IrPS in P213, +2.4% uniaxial deformation along [001] / DFT-HSE06 / volume 15 Å³ per atom
S4VZr in Cm / DFT (LDA) / volume 18 Å³ per atom
OSr2Te in P4/nmm / SevenNet-0 (machine-learned potential) / volume 28 Å³ per atom
Ta3B4 in Immm / HSE12 / volume 10 Å³ per atom [measured: volume = 10.30 Å³/atom (diffraction)]
BLuO3 in Pmmn / DFT-r2SCAN / volume 12 Å³ per atom [measured: BLuO3 (R-3c): volume = 11.31 Å³/atom (diffraction)]
InAlSb2 in P-4m2, +0.8% biaxial strain in the (001) plane / DFT-PBEsol / volume 32 Å³ per atom
ordered In0.5Ga0.5Sb0.75As0.25 in P3m1, ε_biax = -1.5% in the (0001) plane / DFT-HSE06 / volume 30 Å³ per atom
LaO6Y3 in Cm / DFT-r2SCAN / volume 14 Å³ per atom
HfPS in P4/nmm / optB86b-vdW / volume 16 Å³ per atom
NaMnSb in P4/nmm / MACE-MPA-0 (machine-learned potential) (remark: not the ground state) / volume 26 Å³ per atom
PbSeSn2Te2 in C2 / DFT-r2SCAN / volume 32 Å³ per atom
Sc3Se2P2 in C2/m / DFT-PBEsol / volume 21 Å³ per atom
In3Ta in I4/mmm / DFT-PBEsol / volume 20 Å³ per atom
LuMgNO in P4/mmm / optB86b-vdW / volume 12 Å³ per atom
Al3Ir2Rh in Cmmm / OFR2 / volume 13 Å³ per atom
BiLuO3 in R-3, at a pressure of 2 GPa / DFT-PBEsol / volume 14 Å³ per atom
BrPSe in R3m / rev-vdW-DF2 / volume 24 Å³ per atom
Pt2Se4Te2Zr in P3m1 / r²SCAN+D3(BJ) / volume 24 Å³ per atom
Ag2CuIn in Pmm2 / DFT-PBEsol / volume 17 Å³ per atom
Ag2NiO4Pd in P2/m, ε_biax = +1% in the (001) plane / DFT-r2SCAN / volume 13 Å³ per atom
SiF4 in I-43m, at 2 GPa / r²SCAN+D3(BJ) (remark: doubtful) / volume 13 Å³ per atom [measured: SiF4 (I-43m) at ambient pressure: volume = 15.83 Å³/atom (diffraction)]
H6OsTh in R-3m, at a pressure of 2 GPa / PBEsol0 / volume 8 Å³ per atom
MoO6RbTe in P312, -1% uniaxial deformation along [0001] / PET-OMat-S (machine-learned potential) / volume 17 Å³ per atom
CsLaS2 in R3m / PET-MAD-S 1.6+D3(BJ) (machine-learned potential) / volume 32 Å³ per atom
tetragonal YOF in P4/nmm / DFT-r2SCAN / volume 13 Å³ per atom [measured: YOF (R-3m): volume = 13.10 Å³/atom (diffraction)]
BNaO2 in Cmc21, -3% uniaxial deformation along [010] / DFT-HSE06 / volume 13 Å³ per atom [measured: unstrained BNaO2 (R-3c): volume = 11.08 Å³/atom (diffraction)]
PV in I41md / DFT (LDA) / volume 13 Å³ per atom [measured: PV (P63/mmc): volume = 13.62 Å³/atom (diffraction)]
Al2Se4Zn in I-42m, ε_biax = -1% in the (110) plane / PET-MAD-S 1.6+D3(BJ) (machine-learned potential) / volume 23 Å³ per atom [measured: unstrained Al2Se4Zn (I-4): volume = 23.58 Å³/atom (diffraction)]
CdO6TeTi in P312 / B3LYP / volume 13 Å³ per atom
CoNb2 in I4/mcm / DFT-r2SCAN / volume 15 Å³ per atom
Rh3W2Zn in P4/mmm / optB86b-vdW / volume 14 Å³ per atom
MgPb2SSe2 in P3m1 / WC / volume 25 Å³ per atom